Y8SbAs3Te4 (R-3m)
functional: r2SCAN meta-GGA
unit cell dimension a: 8.501 Å
length of lattice vector c: 21.25 Å

Li$_{2}$MnBr$_{5}$ (Cm), substitutional tin on the manganese site, on 1 of 4 sublattice sites
functional: r2SCAN meta-GGA
unit cell dimension a: 10.53 Å
lattice constant b: 8.535 Å
length of lattice vector c: 6.181 Å
⟨d⟩ from the doped site to its 5 NNs: 2.566 Å
ΔV/V (per-atom volumes): 2.816 %

CoNiInSb (Pmma)
functional: r2SCAN meta-GGA
unit cell dimension a: 4.945 Å
lattice constant b: 4.030 Å
length of lattice vector c: 6.907 Å

Sc$_{4}$GaN$_{3}$ (P6$_{3}$/mmc), substitutional sulfur on the nitrogen site (site 1 of 2), 4.17% S substitution
functional: r2SCAN meta-GGA
unit cell dimension a: 3.220 Å
length of lattice vector c: 24.46 Å
⟨d⟩ from the doped site to its 6 NNs: 2.398 Å
ΔV/V (per-atom volumes): 1.472 %

SrInAlGe2 (P3m1)
functional: r2SCAN meta-GGA
unit cell dimension a: 4.373 Å
length of lattice vector c: 7.555 Å

RhAs$_{2}$ (P2$_{1}$/c)
functional: DFT (PBEsol)
unit cell dimension a: 6.065 Å
lattice constant b: 6.084 Å
length of lattice vector c: 6.163 Å
ρ: 8.108 g/cm3
average distance from each atom to its closest neighbor: 2.437 Å
conventional-cell β: 114.4 deg
expt.: density = 8.15 g/cm³ (CoSb2 type, X-ray density, X-ray diffraction)

CuGa$_{4}$Al (I4/mcm), substitutional indium on the gallium site, 6.25% In substitution
functional: r2SCAN meta-GGA
unit cell dimension a: 6.310 Å
length of lattice vector c: 10.09 Å
⟨d⟩ from the doped site to its 9 NNs: 2.873 Å
ΔV/V (per-atom volumes): 2.071 %

SiO$_{2}$ (P1), substitutional magnesium on the silicon site (site 2 of 4), on 1 of 8 sublattice sites
functional: r2SCAN meta-GGA
unit cell dimension a: 4.716 Å
lattice constant b: 6.983 Å
length of lattice vector c: 7.419 Å
⟨d⟩ from the doped site to its 4 NNs: 1.924 Å
ΔV/V (per-atom volumes): 1.004 %

CrMn$_{2}$Al (P4/mmm)
functional: DFT (PBEsol)
unit cell dimension a: 2.813 Å
length of lattice vector c: 5.731 Å

Cs3GeF7 (P4/mbm)
functional: HSE06 hybrid DFT
unit cell dimension a: 8.517 Å
length of lattice vector c: 6.276 Å
expt.: a = 8.402, c = 6.253 Å (diffraction)

Ti$_{3}$TaCo$_{8}$ (P-4m2), substitutional molybdenum on the titanium site (next to 12 Co, 2 Ta and 2 Ti), on 1 of 6 sublattice sites
functional: DFT (PBEsol)
unit cell dimension a: 4.650 Å
length of lattice vector c: 6.577 Å
⟨d⟩ from the doped site to its 16 NNs: 2.747 Å
ΔV/V (per-atom volumes): 0.043 %

ordered Mg$_{0.125}$Zn$_{0.875}$O (I-42m)
functional: r2SCAN meta-GGA
unit cell dimension a: 4.554 Å
length of lattice vector c: 18.20 Å

Ba$_{3}$Sr$_{2}$Sb$_{3}$ (P6$_{3}$/mcm)
functional: r2SCAN meta-GGA
unit cell dimension a: 9.939 Å
length of lattice vector c: 7.611 Å

ordered Hf$_{0.6}$Ti$_{0.4}$Se$_{2}$ (P-3m1), substitutional nitrogen on the selenium site (site 3 of 5), on 1 of 30 sublattice sites
functional: r2SCAN+D3(BJ)
unit cell dimension a: 3.655 Å
length of lattice vector c: 30.46 Å
⟨d⟩ from the doped site to its 3 NNs: 2.033 Å
ΔV/V (per-atom volumes): -1.763 %

TaCu (P4/nmm)
functional: r2SCAN meta-GGA
unit cell dimension a: 2.797 Å
length of lattice vector c: 7.589 Å
ρ: 13.68 g/cm3
average distance from each atom to its closest neighbor: 2.613 Å
minimum distance between any two atoms: 2.484 Å

Sr$_{3}$Ag$_{3}$Zn$_{8}$ (C2/m), substitutional aluminum on the zinc site (5-fold site), on 1 of 16 sublattice sites
functional: r2SCAN meta-GGA
unit cell dimension a: 14.29 Å
lattice constant b: 9.409 Å
length of lattice vector c: 4.504 Å
⟨d⟩ from the doped site to its 5 NNs: 2.679 Å
ΔV/V (per-atom volumes): 0.347 %

Sr$_{6}$PtBi$_{2}$ (P-62m), substitutional hafnium on the strontium site (11-fold site), on 1 of 18 sublattice sites
functional: r2SCAN meta-GGA
unit cell dimension a: 8.871 Å
length of lattice vector c: 4.765 Å
⟨d⟩ from the doped site to its 11 NNs: 3.583 Å
ΔV/V (per-atom volumes): -1.436 %

PtTeSe$_{4}$ (P-1)
functional: r2SCAN+rVV10
unit cell dimension a: 3.798 Å
lattice constant b: 6.328 Å
length of lattice vector c: 6.588 Å
ρ: 7.155 g/cm3
average distance from each atom to its closest neighbor: 2.577 Å
mean nearest-neighbour (NN) distance of selenium for a coordination number of 3: 2.666 Å

HSbS2 (P-1)
functional: r2SCAN+D3(BJ)
unit cell dimension a: 3.898 Å
lattice constant b: 5.933 Å
length of lattice vector c: 7.546 Å

Mg$_{2}$TiO$_{4}$ (P4$_{1}$22), substitutional manganese on the titanium site, on 1 of 4 sublattice sites
functional: HSE06 hybrid DFT
unit cell dimension a: 5.949 Å
length of lattice vector c: 8.355 Å
⟨d⟩ from the doped site to its 6 NNs: 1.914 Å
ΔV/V (per-atom volumes): -1.079 %

RbGaF$_{3}$ (P-1)
functional: r2SCAN meta-GGA
unit cell dimension a: 4.593 Å
length of lattice vector c: 6.710 Å
ρ: 3.739 g/cm3

Sc$_{2}$C (P-3m1), substitutional niobium on the scandium site, on 1 of 18 sublattice sites
functional: r2SCAN meta-GGA
unit cell dimension a: 3.310 Å
length of lattice vector c: 5.605 Å
⟨d⟩ from the doped site to its 3 NNs: 2.111 Å
ΔV/V (per-atom volumes): -1.723 %

Au6CuAl2 (Fmmm), Ge substituting for Al, 1 in 6
functional: r2SCAN meta-GGA
unit cell dimension a: 4.168 Å
lattice constant b: 11.23 Å
length of lattice vector c: 12.53 Å
⟨d⟩ from the doped site to its 12 NNs: 2.821 Å
ΔV/V (per-atom volumes): 0.806 %

MnCrF$_{5}$ (C2/c)
functional: r2SCAN meta-GGA
unit cell dimension a: 8.595 Å
lattice constant b: 6.280 Å
length of lattice vector c: 7.367 Å
expt.: a = 8.586, b = 6.291, c = 7.381 Å (structure determination, on the paper's own axes)

Ti$_{2}$GaN (P6$_{3}$/mmc), substitutional zinc on the gallium site, on 1 of 8 sublattice sites
functional: DFT (PBEsol)
unit cell dimension a: 2.979 Å
length of lattice vector c: 13.19 Å
⟨d⟩ from the doped site to its 12 NNs: 2.871 Å
ΔV/V (per-atom volumes): 0.095 %

TiCrC (P-62m), substitutional germanium on the carbon site (9-fold site), on 1 of 9 sublattice sites
functional: DFT (PBEsol)
unit cell dimension a: 5.963 Å
length of lattice vector c: 3.004 Å
⟨d⟩ from the doped site to its 9 NNs: 2.464 Å
ΔV/V (per-atom volumes): 4.242 %

HfZr$_{2}$C$_{3}$ (I4/mmm), substitutional boron on the carbon site (next to 4 Hf and 2 Zr), on 1 of 15 sublattice sites
functional: r2SCAN meta-GGA
unit cell dimension a: 3.323 Å
length of lattice vector c: 14.09 Å
⟨d⟩ from the doped site to its 6 NNs: 2.387 Å
ΔV/V (per-atom volumes): 0.672 %

BaIrPdIn$_{2}$ (P4/nmm)
functional: r2SCAN meta-GGA
unit cell dimension a: 4.753 Å
length of lattice vector c: 10.68 Å
ρ: 9.158 g/cm3
average distance from each atom to its closest neighbor: 2.867 Å
minimum distance between any two atoms: 2.684 Å

In$_{2}$SbBi (P-4m2), substitutional thallium on the indium site, on 1 of 16 sublattice sites
functional: r2SCAN meta-GGA
unit cell dimension a: 4.708 Å
length of lattice vector c: 6.680 Å
⟨d⟩ from the doped site to its 4 NNs: 2.931 Å
ΔV/V (per-atom volumes): 0.414 %

RbMgAgTe2 (I-4m2)
functional: HSE06 hybrid DFT
unit cell dimension a: 4.568 Å
length of lattice vector c: 15.62 Å
ρ: 4.817 g/cm3
average distance from each atom to its closest neighbor: 3.068 Å
minimum distance between any two atoms: 2.860 Å

chalcopyrite AgInSe$_{2}$ (I-42d), substitutional silicon on the silver site, on 1 of 10 sublattice sites
functional: r2SCAN meta-GGA
unit cell dimension a: 6.214 Å
length of lattice vector c: 11.72 Å
⟨d⟩ from the doped site to its 4 NNs: 2.653 Å
ΔV/V (per-atom volumes): 0.782 %

Hg$_{3}$Se$_{2}$Cl$_{2}$ (I2$_{1}$3), substitutional bismuth on the selenium site, on 1 of 8 sublattice sites
functional: DFT (PBEsol)
unit cell dimension a: 9.192 Å
⟨d⟩ from the doped site to its 3 NNs: 2.773 Å
ΔV/V (per-atom volumes): 3.269 %